crystal & space group & system & lab value & method & remark & result \\
\hline
HfTa₄Si₃ (101) surface & I4/mcm, tetragonal & 4.5 Å thick & - & optB88-vdW & - & WF 4.0 eV \\
Si₇C (100) surface & I4̄2m, tetragonal & 10.3 Å thick & - & PBEsol & - & WF 4.8 eV \\
ordered In₀.₁₂₅Ga₀.₇₅Al₀.₁₂₅N & P3m1, trigonal & neutral V_Ga center (site 1 of 6), 48-atom supercell, elemental reference states & - & r2SCAN & - & defect formation energy 7.6 eV \\
Au₄Ag₂CdSn₂ & Cm, monoclinic & - & - & BEEF-vdW & - & mean atomic volume 21 Å3/atom \\
AuCu₂I₂Br₂ & Cmm2, orthorhombic & - & - & r2SCAN & - & theoretical band gap 0.0 eV \\
Si & Ia-3 & neutral O interstitial, 32-atom cell & - & PBEsol & - & theoretical HOMO-LUMO gap 0.000 eV \\
M-yttrium tantalate & - & Li_Ta center, 1 out of 8 & - & r2SCAN & - & M_tot per cell 4 μB; largest on-site spin moment 0.784 μB \\
ZrNi₄Ga & F4̄3m, cubic & neutral V_Zr center, 24-atom supercell & - & r2SCAN & - & near-Fermi-level density of states (DOS, window half-width ≈ 0.4 eV) 0.760 states/eV per atom \\
TaB (tantalum monoboride) & Cmcm, orthorhombic & Cl_B center, x_Cl = 7.14% & - & HSE06 & - & near-Fermi-level density of states (DOS, window half-width ≈ 0.4 eV) 0.235 states/eV per atom \\
LaHfAs2 & R-3m & (11-20) surface, 10.0 Å film & - & sX-LDA & - & near-Fermi-level density of states (DOS, window half-width ≈ 0.2 eV) 0.335 states/eV per atom \\
SrPtZn & P4/nmm, tetragonal & - & - & r2SCAN+SOC & - & formation energy per atom -0.7 eV per atom \\
wurtzstannite CZTS & - & Ag_Zn center, 1 out of 4 & - & HSE06 & doubtful: it includes the strain energy of another functional's geometry & substitution energy 2.2 eV \\
Cu2ZnGeTe4 & I-4 & Pt substituting for Zn, 1 in 4 & - & r2SCAN & - & lattice parameter along the a axis 6.001 Å; c 12.02 Å; average nearest-neighbor distance at the 4-coordinate dopant site 2.592 Å; atomic volume change ΔΩ/Ω0 -0.458 % \\
LiAuC₂ & P6̄m2, hexagonal & - & - & HISS+SOC & - & theoretical band gap 2.4 eV \\
La2Rh2Zn & - & (001) film, about 12 Å thick (on the ordered crystal's own axes) & - & optB88-vdW & - & near-Fermi-level density of states (DOS, window half-width ≈ 0.2 eV) 0.643 states/eV per atom \\
Ni₂AuAgSn₄ & C2/m, monoclinic & - & - & PET-OMat-S (machine-learned potential) & - & formation energy per atom -0.2 eV per atom \\
LaCuO3 & R-3c & Zn substituting for Cu, 1 in 8 & - & PBEsol & doubtful & substitution energy -1.0 eV \\
VMoRu & P4/nmm, tetragonal & Fe_V center, 1 out of 8 & - & HSE03 & - & near-Fermi-level density of states (DOS, window half-width ≈ 0.4 eV) 0.548 states/eV per atom; near-EF spin polarization 8.73 %; M_tot per cell 4.162 μB; largest on-site spin moment 3.477 μB \\
Hf₂Ti₂P₅ & C2/m, monoclinic & - & - & LDA & - & near-Fermi-level density of states (DOS, window half-width ≈ 0.4 eV) 0.407 states/eV per atom \\
Cs₃BP₂ (110) surface & C2/c, monoclinic & 13.2 Å thick & - & HSE06 & - & theoretical band gap 1.7 eV \\
VTe₂ (vanadium ditelluride) & R3m, rhombohedral & ultrathin sheet, 2 monolayers & VTe2 (P-3m1): work function 4.7 eV (film, 1 layer, (001) face, 300 K, synchrotron photoemission) & LDA & - & WF 5.2 eV \\
Rb₂PdH₆ & Fm3̄m, cubic & neutral Hᵢ center, 36-atom supercell & - & r2SCAN & - & M_tot per cell 1 μB; largest on-site spin moment 0.199 μB \\
YRu₂Ga₂C & P4/mmm, tetragonal & neutral Y_Ru center, 24-atom supercell & - & v2-sregTM & - & near-Fermi-level density of states (DOS, window half-width ≈ 0.4 eV) 0.470 states/eV per atom \\
ordered MoS₁.₂₅Se₀.₅Te₀.₂₅ & - & Sb_Se center (site 2 of 2) in a sheet, 1 out of 8 & - & HLE17 & - & M_tot per cell 1 μB; largest on-site spin moment 0.369 μB \\
SbSe₂ & C2/m, monoclinic & - & - & rev-vdW-DF2 & - & mean atomic volume 27 Å3/atom \\
ordered HfS₀.₇₅SeTe₀.₂₅ & P3m1, trigonal & - & - & r2SCAN & doubtful: it includes the strain energy of another functional's geometry & formation energy per atom -1.6 eV per atom \\
BaCaIrGa & R3m, rhombohedral & - & - & r2SCAN & - & lattice parameter along the a axis 4.331 Å; c 24.11 Å; crystal density 5.588 g/cm^3; mean NN distance 2.851 Å; smallest interatomic separation 2.501 Å \\
Ba2PtAs2 & C2/m & - & - & PBEsol & - & mean atomic volume 28 Å3/atom \\
KBrF₄ (potassium tetrafluorobromate) & I4/mcm, tetragonal & neutral Fᵢ center, 24-atom supercell & - & LDA & - & theoretical widest band gap in the vicinity of the Fermi level 3.034 eV; theoretical HOMO-LUMO gap 0.050 eV \\
Cs₂ThI₆ & P3̄m1, trigonal & - & - & PBEsol & without LO-TO splitting & highest Γ-point phonon frequency 150 1/cm \\
BaMgPt2Al & I-4m2 & - & - & LDA & - & near-Fermi-level density of states (DOS, window half-width ≈ 0.2 eV) 0.444 states/eV per atom \\
ordered K₀.₇₅Na₀.₂₅NbO₃ & Im3̄m, cubic & - & - & PBEsol & doubtful & mh* (harmonic average over directions) 1.481 m_0 \\